Simulation summary

Formula; Space group; Case; Theory; Remark; Formation energy [eV per atom]; observed
HfO4Si; F-43m; -; PBE; -; -3.09; HfO4Si (I41/amd): formation enthalpy -2050 kJ/mol (powder, 298 K, drop solution calorimetry)
AuCuInSn; P3m1; -; PET-MAD-S 1.6 (machine-learned potential); -; -0.11; -
GePbSe2Te; -; two-dimensional crystal; r²SCAN; doubtful: it includes the strain energy of another functional's geometry; -0.12; -
B2MoTl2; Imm2; -; PET-MAD-S 1.6 (machine-learned potential); -; 0.67; -
Ge6PbSi5; Cm; -; MACE-MPA-0 (machine-learned potential); -; 0.10; -
C5GePb6; P3m1; -; rev-vdW-DF2; -; 1.33; -
Sn2CdZnO4; Pm; -; MACE-MPA-0 (machine-learned potential); -; -1.29; -
Al2Se2Te; R3m; -; optB88-vdW; -; -0.69; -
CdO2Sn; P4mm; -; r²SCAN+rVV10; doubtful: it includes the strain energy of another functional's geometry; -1.16; -
Ag3LaMn2; P6/mmm; -; PBE; -; 0.04; -
AlGa5P6; Cm; -; PET-MAD-S 1.6 (machine-learned potential); -; -0.56; -
Mg2Se3Sn; Immm; -; PBE; -; -0.92; -
MgO2Zn; P3m1; -; PBE; -; -2.02; -
Mg4N4V; P-43m; -; LDA; doubtful: it includes the strain energy of another functional's geometry; -0.46; -
AgCo2Ni; Pmm2; -; vdW-DF-C09; -; 0.34; -
GePdPt3Si3; Pm; -; PBEsol; -; -0.66; -
GeSn2C2; Imm2; -; rev-vdW-DF2; -; 0.87; -
Ba5Ge3H; I4/mcm; -; r²SCAN; doubtful: it includes the strain energy of another functional's geometry; -0.65; -
Co2RuTa; P4/mmm; -; r²SCAN+rVV10; -; -0.11; -
AlCoPt; P3m1; -; PET-OMat-S (machine-learned potential); -; -0.33; -
MnPtNi6; P4/mmm; -; SCAN; doubtful: it includes the strain energy of another functional's geometry; -0.14; -
Ba2S6SiV; P-3m1; -; PBE; -; -1.41; -
AuRhSn2; P-3m1; -; PBEsol; -; -0.29; -
Ca2O6SnTi; P4/mmm; -; r²SCAN+rVV10; doubtful: it includes the strain energy of another functional's geometry; -2.95; -